DFT results

| formula | symmetry | case | functional | remark | result | experimental value |
|---|---|---|---|---|---|---|
| AgCuAl2 | P-6m2 | - | AM05 | - | volume 14.7 Å³ per atom | - |
| B6P5As | Cm | - | optB88-vdW | - | energy of formation -0.39 eV per atom | - |
| InSbSeTe2 | - | isolated sheet | HSE03 | doubtful | ionization potential 5.05 eV | - |
| VCo3Li2O8 | R-3m | - | PBE | - | density 4.674 g/cm³; mean distance to the nearest neighbour 1.912 Å; lattice constant a 5.779 Å; lattice constant c 13.62 Å; mean distance from the V site to its 6 nearest neighbours 1.909 Å | - |
| AlGaY2N4 | P3m1 | at 3 GPa | PET-OMat-S (machine-learned potential) | - | volume 14.5 Å³ per atom | - |
| Ga2RhLi | Fm-3m | - | PBE | - | lattice constant a 6.082 Å; density 7.362 g/cm³; mean distance to the nearest neighbour 2.633 Å | a = 6 Å (single crystal, 295 K, single-crystal X-ray diffraction) |
| GaScO3 | R3c | - | PBEsol | - | shear modulus (Hill average) 77.81 GPa; Young's modulus (Hill average) 205.1 GPa; elastic constant C11 329.2 GPa; elastic constant C12 171.8 GPa; elastic constant C13 116.3 GPa | - |
| L12 FePt3 | - | - | PW91 | - | energy of formation -0.22 eV per atom | formation enthalpy -82.6 kJ/mol (give or take 0.024) |
| GeSiO4 | P-421m | - | HSEsol | - | theoretical band gap 4.55 eV | - |
| MoWV2O8 | P-6m2 | - | rev-vdW-DF2 | - | net moment 0.10 μB per atom | - |
| PbSn2In3Li2 | Pmmm | -0.75% biaxial strain in the (001) plane | PW91 | doubtful | energy relative to the unstrained cell -0.049 meV/atom | - |
| NaHF2 | R-3m | - | GW (G₀W₀@PBE) | - | theoretical band gap 11.43 eV | - |
| Al2SeS | P-6m2 | -2.25% biaxial strain in the (0001) plane | r2SCAN+rVV10 | - | energy relative to the unstrained cell 10.58 meV/atom; mean in-plane stress, positive in tension -3.293 GPa | - |
| SnGeO2 | P4/nmm | +3% uniaxial strain along [110] | LDA (VWN) | - | theoretical smallest direct gap 1.845 eV | - |
| GaLiCs2Cl6 | P4/mmm | - | HSE06 | - | theoretical band gap 1.89 eV | - |
| MgCdHg3Te5 | Imm2 | - | PET-OMat-S (machine-learned potential) | - | lowest optical phonon at the zone centre (negative if imaginary) 21.62 cm⁻¹ | - |
| CuPt-type AlInP2 | - | -4.5% biaxial strain in the (0001) plane | PBE | - | volume 22.0 Å³ per atom | - |
| ScPd3 | Pm-3m | on the lattice of LaPd3 | r2SCAN+rVV10 | doubtful | density of states within about 0.2 eV of the Fermi level 0.565 states/eV per atom | - |
| Ca6N2PAs | P4/mmm | - | PET-OMat-S (machine-learned potential) | - | bulk modulus 62 GPa | - |
| Sn2Si3Ge5 | Imm2 | - | LDA | - | lowest optical phonon at the zone centre (negative if imaginary) 56.68 cm⁻¹ | - |
| Al4P2BiSb | Pmm2 | -1.2% uniaxial strain along [010] | LDA | - | theoretical smallest direct gap 0.252 eV | - |
| Cd3MgZn2O6 | P31m | - | HSE06 | - | theoretical smallest direct gap 1.787 eV | - |
| defect chalcopyrite Ga2ZnSe4 | - | +3% biaxial strain in the (001) plane | PBE | - | lowest optical phonon at the zone centre (negative if imaginary) 77.33 cm⁻¹ | - |
| TiSrO3 | Pm | on the lattice of BaTiO3 | PBE+U | - | theoretical band gap 2.13 eV | unstrained TiSrO3 (perovskite): band gap 3.2 eV (approximate value) |